## CsCl-type SmTl(110) surface, 5.5 Å slab
DFT (PBEsol) results
magnetic moment: 3.0 μ_B/atom

## VRuCoGa [F-43m]
WC results
magnetic moment: 0.2 μ_B/atom
lab value: VRuCoGa (alloy, Pm-3m): saturation moment per atom = 0.21 μB (5 K, VSM magnetisation isotherm up to 40 kOe)

## RhPd4Ni4 [I4/mmm]
DFT (PBEsol) results
magnetic moment: 0.6 μ_B/atom

## Rb2RuCl5Br(100) surface [I4mm], 14.1 Å slab
hybrid DFT (HSE06) results
magnetic moment: 0.2 μ_B/atom